Computed values

When H6 K1 La1 Zn1 (P3m1) is calculated with PBEsol+D3(BJ), the calculated band gap is 1.3 eV.

We ran DFT-HSE06 on Al2 As1 Sb1 (P-4m2) (ordered, space group P-4m2) and found that its calculated band gap is 1.4 eV.

We ran PET-MAD-S 1.6 (machine-learned potential) on Br3 I3 Na2 Sn1 (Fmm2) and found that its lowest q = 0 optical phonon frequency ν_opt (minus sign if imaginary) is -26.76 cm⁻¹.

We ran DFT (LDA) on CdMnZnS3 (Imm2) (remark: not the ground state) and found that its ΔE_f is -0.6 eV per atom.

We ran PET-MAD-S 1.6 (machine-learned potential) on caesium bismuthide (P6_3/mmc) and found that its ΔE_f is -0.4 eV per atom.

When Mg1 O6 Sn2 Zn1 (R3) is calculated with DFT-PBEsol, the lattice constant a is 5.290 Å, the unit-cell parameter c is 14.09 Å, the mass density is 6.172 g/cm^3 and the nearest-neighbor distance averaged over all atoms is 2.035 Å.

We ran r2SCAN+rVV10 on C1 Si1 Sn2 (P-6m2) and found that its electronic density of states near the Fermi level (within about 0.2 eV) is 0.359 states/eV per atom and its Fermi velocity averaged over the Fermi surface is 3.861 10⁵ m/s.

When Nb1 O6 Sr2 Zr1 (I4/m) is calculated with DFT-PBE (remark: doubtful: it includes the strain energy of another functional's geometry), the relative total energy (P4/mmm phase taken as zero) is -15.68 meV/atom.

When cubic tungstic oxide ((110) in-plane biaxial strain of -1%) is calculated with DFT-PBE (remark: without LO-TO splitting), the highest optical phonon frequency at Γ is 599 cm⁻¹.

When Mn1 Te2 Zn1 (Cm) ((010) in-plane biaxial strain of +0.75%) is calculated with rev-vdW-DF2+U, the magnetic moment is 0.0 Bohr magnetons per atom.

We ran DFT (LDA) on S1 Ta1 Te1 (R3m) and found that its electronic density of states near the Fermi level (within about 0.2 eV) is 0.976 states/eV per atom and its Fermi velocity averaged over the Fermi surface is 2.192 10⁵ m/s.

We ran DFT-PBE on S1 Te2 Zn3 (I-4m2) and found that its elastic stiffness c33 is 69.09 GPa, its elastic stiffness c44 is 32.27 GPa, its Poisson's ratio (Voigt–Reuss–Hill average) is 0.289, its polycrystalline longitudinal sound velocity is 4.031 km s⁻¹, its polycrystalline transverse sound velocity is 2.196 km s⁻¹ and its Debye temperature (elastic) is 245.6 K.

When Ga1 Mg14 V1 (Amm2) is calculated with DFT-PBEsol, the electronic density of states near the Fermi level (within about 0.4 eV) is 0.502 states/eV per atom, the spin polarization ratio near the Fermi energy is 9.09 % and the highest spin magnetic moment among all atomic sites is 2.448 Bohr magnetons.

When MnCuP (Pnma) is calculated with DFT (LDA) (remark: doubtful), the electronic density of states near the Fermi level (within about 0.4 eV) is 0.560 states/eV per atom.

We ran PET-OMAD-S (machine-learned potential) on Au1 Ca6 Mg1 (C2/m) and found that its volume per atom is 33 Å3/atom.

When Cd2 Mg1 S4 Zn1 (Pm) ((001) biaxial strain, ε_∥ = +2.4%, ε_⊥ = 0) is calculated with DFT-PBEsol, the lowest q = 0 optical phonon frequency ν_opt (minus sign if imaginary) is 48.40 cm⁻¹, the average high-frequency dielectric constant is 5.608 and the directionally averaged long-wavelength refractive index is 2.368.

When TaVSe5 (I4mm) (at 1.5 GPa) is calculated with DFT-PBEsol, the volume per atom is 35 Å3/atom.

We ran DFT-PBE on Ag1 Cu2 F3 (P-3m1) and found that its highest spin magnetic moment among all atomic sites is 0.000 Bohr magnetons.

When Al3 In1 O6 (R3) ((11-20) in-plane biaxial strain of +1.5%) is calculated with HSE06@PBE, the calculated band gap is 5.3 eV.

When Al3P5N8 (Pmm2) is calculated with DFT (LDA) (remark: doubtful: it includes the strain energy of another functional's geometry), the ΔE_f is -0.1 eV per atom.

When NbRu (Pm-3m) is measured, the volume is 16.14 Å³/atom (diffraction). When B2 NbRu (Pm-3m) is calculated with DFT-PBEsol, the volume per atom is 15 Å3/atom.

When Al1 Nb3 Pt1 Ta3 (R3) ((0001) in-plane biaxial strain of +1.5%) is calculated with PET-OMAD-S (machine-learned potential), the strain-induced change in total energy is 5.575 meV/atom and the average in-plane stress (tensile positive) is 3.523 GPa.

When B1 Gd1 S3 (Pna2_1) is calculated with PBE+U, the magnetic moment is 0.0 Bohr magnetons per atom.

When S1 Se2 Zn3 (Cmc2_1) ((100) in-plane biaxial strain of -3%) is calculated with DFT-PBEsol, the calculated band gap is 1.6 eV.